DFT results

| crystal | symmetry | theory | result | observed |
|---|---|---|---|---|
| Li3TcO4 | Pmmn, #59 | r²SCAN | mean Tc spin magnetic moment including the spin polarization it induces 1.73 Bohr magnetons | - |
| C11H12O3 | P2_1, #4 | r2SCAN+rVV10 shifted to the HSE06 gap | principal index of refraction at λ = 589 nm with vibration direction 21° from c 1.61; b-axis refractive index at 589 nm 1.65; refractive index at 589 nm in a direction 18° from the a axis 1.69 | - |
| MoTe2O7 | P2_1/c, #14 | r²SCAN | hull distance 0.0 meV/atom; cohesive energy of the solid 4.48 eV atom⁻¹; calculated density 5.13 g/cm3; formation energy with SOC -1.459 eV atom⁻¹ | - |
| CsNpSe3 | Pm-3m, #221 | r2SCAN+rVV10 | magnetic moment on the neptunium atom 2.81 Bohr magnetons; magnetic moment on the selenium atom -0.27 Bohr magnetons | - |
| Rb2TeI4 | I4/mmm, #139 | r2SCAN+rVV10 | theoretical minimum direct band gap with spin-orbit coupling 1.71 eV | - |
| CaBiCrO5 | P21/c | r2SCAN+U | magnetic moment per atom 0.12 μ_B/atom | - |
| NdNi2Sb2 | P4/nmm, #129 | r²SCAN | mean atomic volume 19.8 Å³/atom | - |
| vacancy-ordered double perovskite Rb2PtI6 | - | GW (G₀W₀@r2SCAN) | theoretical Eg 1.72 eV | optical gap = 1.33 eV (powder) |